Simulation summary

HSE06 predicts that LiGe₃SbTe₅ (R3m, no. 160) has a volume per atom of 27.6 Å3/atom.
Experimentally, PtBi2 (Pa-3) has a band gap of 0 eV (a metal, no gap). HSE06 with spin-orbit coupling gives pyrite-type platinum dibismuthide a calculated E_gap of 0.00 eV.
r2SCAN gives the Fe₂Ir (0 1 0) surface (Cmcm, no. 63) an E_ads(O) from r2SCAN of -0.04 eV, an E_ads(N) from r2SCAN of -0.19 eV and a r2SCAN-calculated ΔΔE_ads(N − O) of -0.151 eV.
r2SCAN gives Pd5Ag2Sb (I4/mmm) a D_calc of 11.21 g/cm^3, an energy above the convex hull of competing phases of 5 meV per atom, a cohesive energy (E_coh) of 3.85 eV/atom and a Fermi-level density of states of 0.42 per eV per atom.